Q: What does r2SCAN meta-GGA give for TiNi$_2$Al$_9$ (P-1)?
A: The mean atomic volume is 14.5 Å³ per atom.

Q: What does HSE06 hybrid DFT give for Ta$_4$CoSi (I422) (-0.8% uniaxial strain along [110])?
A: The mean atomic volume is 15.6 Å³ per atom.

Q: What does GGA-PBEsol give for SrCd5O6 (C2/m)?
A: The mean atomic volume is 13.5 Å³ per atom.

Q: What does BEEF-vdW give for TiSiP2 (Pm)?
A: The mean atomic volume is 15.1 Å³ per atom.

Task: estimate the PET-OMAD-S (machine-learned potential) result for RuAl3 (Pmmn).
Answer: mean atomic volume 15.0 Å³ per atom

Task: estimate the HSE06 hybrid DFT result for Ba$_2$Sc$_2$AsP (Imma).
Answer: mean atomic volume 32.9 Å³ per atom

Q: What does HSE06 hybrid DFT give for Mg$_2$HgZnS$_4$ (P3m1) (at 2 GPa)?
A: The mean atomic volume is 22.1 Å³ per atom.

Task: estimate the TM result for HgPbO$_3$ (R3c).
Answer: mean atomic volume 14.2 Å³ per atom

Task: estimate the PET-MAD-S 1.6 (machine-learned potential) result for Zr$_4$HfRu (P4/mmm).
Answer: mean atomic volume 21.3 Å³ per atom

Task: estimate the HSE12s result for YIn$_2$Al (P4/mmm).
Answer: mean atomic volume 22.8 Å³ per atom

Q: What does HSE06 hybrid DFT give for AlSbO$_4$ (Cmmm)?
A: The mean atomic volume is 10.1 Å³ per atom.

Q: What does PET-OMat-S (machine-learned potential) give for HfRu2Si2 (I4/mmm)?
A: The mean atomic volume is 15.5 Å³ per atom.

Q: What does GGA-PBEsol give for ordered Ge$_{0.25}$Si$_{0.75}$C (P-4m2)?
A: The mean atomic volume is 10.7 Å³ per atom.

Q: What does r2SCAN meta-GGA give for CaCdSn$_3$O$_8$ (Cm)?
A: The mean atomic volume is 13.7 Å³ per atom.

Q: What does HSE06 hybrid DFT give for AgHg$_2$InSe$_4$ (I-42m) (-2% biaxial strain in the (001) plane)?
A: The mean atomic volume is 28.4 Å³ per atom.

Task: estimate the GGA-PBEsol result for Mo$_2$Ru$_3$Ir$_2$Rh (Amm2).
Answer: mean atomic volume 13.9 Å³ per atom

Q: What does GGA-PBEsol give for TaMoAsP (Imm2)?
A: The mean atomic volume is 15.6 Å³ per atom.

Measurements on unstrained Ta2O5 (Pmmm) find a volume of 12.73 Å³/atom (diffraction).
Q: What does PET-MAD-S 1.6 (machine-learned potential) give for Ta2O5 (Pmmn) (-1% uniaxial strain along [001])?
A: The mean atomic volume is 13.7 Å³ per atom.

Task: estimate the GGA-PBEsol result for CsNa$_2$BN$_2$ (I4/mmm).
Answer: mean atomic volume 16.4 Å³ per atom

Q: What does HISS give for Ba$_2$SrLa$_3$Ca$_6$ (I4mm)?
A: The mean atomic volume is 47.9 Å³ per atom.

Task: estimate the PBEsol+U result for Cs3RbCu2P2 (Pm).
Answer: mean atomic volume 30.6 Å³ per atom

Q: What does PET-MAD-S 1.6 (machine-learned potential) give for Zr$_5$RuAl$_4$ (P4/mmm)?
A: The mean atomic volume is 18.9 Å³ per atom.

Q: What does vdW-DF-cx give for Zr$_2$WRh (P4/mmm)?
A: The mean atomic volume is 17.8 Å³ per atom.

Task: estimate the r2SCAN meta-GGA result for TaIr$_2$ (P2/m).
Answer: mean atomic volume 15.2 Å³ per atom

Task: estimate the HISS result for La$_2$GaTe (P4/mmm).
Answer: mean atomic volume 32.8 Å³ per atom

As measured, unstrained NaBO2 (R-3c) has a volume of 11.08 Å³/atom (diffraction).
Task: estimate the GGA-PBEsol result for NaBO$_2$ (Cmc2$_1$) (+3% uniaxial strain along [010]).
Answer: mean atomic volume 13.0 Å³ per atom

Q: What does r2SCAN0 give for GaAlN2 (P4/mmm) (at 6 GPa)?
A: The mean atomic volume is 8.5 Å³ per atom.

Task: estimate the PET-OMat-S+D3(BJ) (machine-learned potential) result for MgHg$_5$Se$_2$Te$_4$ (Cm) (at 2 GPa).
Answer: mean atomic volume 31.3 Å³ per atom

Q: What does HSE06 hybrid DFT give for ZrV$_2$O$_4$ (Imma)?
A: The mean atomic volume is 10.5 Å³ per atom.

Q: What does GGA-PBEsol give for MnPt$_5$ (P4/mmm) (remark: not the ground state)?
A: The mean atomic volume is 14.7 Å³ per atom.

Task: estimate the PET-OMAD-S (machine-learned potential) result for SrAl2C2 (P-3m1).
Answer: mean atomic volume 13.9 Å³ per atom

Q: What does r2SCAN meta-GGA give for SrCuGe$_2$ (R-3m)?
A: The mean atomic volume is 21.1 Å³ per atom.